W3Mo3Ni2 [P4mm] by DFT (PBEsol) => elastic constant C33 329.0 GPa, elastic constant C44 154.7 GPa, Poisson's ratio (Hill average) 0.358
F8 Ga1 Nb1 [Cmmm] by G0W0+BSE => binding energy of the lowest direct exciton 1.825 eV, refractive index at 589 nm with excitons 1.508
Ni1 Rh1 Ru4 [P3m1] by r²SCAN+rVV10 => density of states within about 0.2 eV of the Fermi level 0.969 states/eV per atom
Al3 Fe1 Ir2 [P4/mmm] by DFT (PBEsol) => elastic Debye temperature 492.5 K
C<sub>4</sub>H<sub>4</sub>N<sub>8</sub> [P2<sub>1</sub>/c], at 6 GPa by rVV10 => computed smallest direct gap 1.895 eV
Au2 Cr1 Pd9 [I4/mmm], ordered, space group I4/mmm, 67% unlike pairs by DFT (PBEsol) (remark: doubtful) => density of states within about 0.4 eV of the Fermi level 1.254 states/eV per atom, largest spin moment on one atom 2.964 μB, energy relative to the P4/mmm order 11.63 meV/atom
MoMnFeAl [F-43m] by DFT (r2SCAN) => volume 12.4 Å³ per atom
ordered ZnSe<sub>0.8</sub>Te<sub>0.2</sub> [P3m1] by Stillinger-Weber (force field) => elastic constant C44 24.47 GPa, Poisson's ratio (Hill average) 0.315, longitudinal speed of sound in a polycrystal 4.675 km/s, transverse speed of sound in a polycrystal 2.430 km/s, elastic Debye temperature 280.6 K
Ge1 Lu1 [Cmcm], in the unit cell of YGe by DFT (PBEsol) => density of states within about 0.2 eV of the Fermi level 0.469 states/eV per atom, mean Fermi velocity 5.029 10⁵ m/s, shear modulus (Hill average) 46.02 GPa, Young's modulus (Hill average) 111.6 GPa, Poisson's ratio (Hill average) 0.213, longitudinal speed of sound in a polycrystal 3.675 km/s
BaNb7O9 [P4/mmm] by DFT (r2SCAN) => volume 12.9 Å³ per atom; vs experiment: volume = 12.86 Å³/atom (diffraction)
Ag1 Na1 O2 [Cmcm] by evGW0@r²SCAN => computed band gap 2.62 eV
Se [C222<sub>1</sub>], uniaxial strain ε = -0.5% along [100] by HSE06+D3(BJ) => computed band gap 1.60 eV; vs experiment: unstrained Se (grey (trigonal), P3121): band gap = 1.8 eV
Cu1 O2 [R-3m] by rev-vdW-DF2 => lowest optical phonon at the zone centre (negative if imaginary) 258.3 cm⁻¹
Al1 In2 P3 [C2/m], (001)-plane biaxial strain: +2.25%, cell clamped out of plane by WC => density of states within about 0.2 eV of the Fermi level 0.325 states/eV per atom, mean in-plane stress, positive in tension 3.591 GPa
Al1 Co6 In5 [Cmmm] by hybrid DFT (HSE06) => density of states within about 0.4 eV of the Fermi level 0.261 states/eV per atom, spin polarisation near the Fermi level -24.45 %, largest spin moment on one atom 1.526 μB
Ba3 O1 S2 [P-3m1], ordered, space group P3m1, 17% unlike pairs by DFT (PBEsol) => elastic constant C33 79.01 GPa, elastic constant C44 36.39 GPa, highest zone-centre vibration of the computed cell 315.1 cm⁻¹, energy relative to the P-3m1 order with 33% unlike pairs -0.754 meV/atom, Poisson's ratio (Hill average) 0.302, longitudinal speed of sound in a polycrystal 4.137 km/s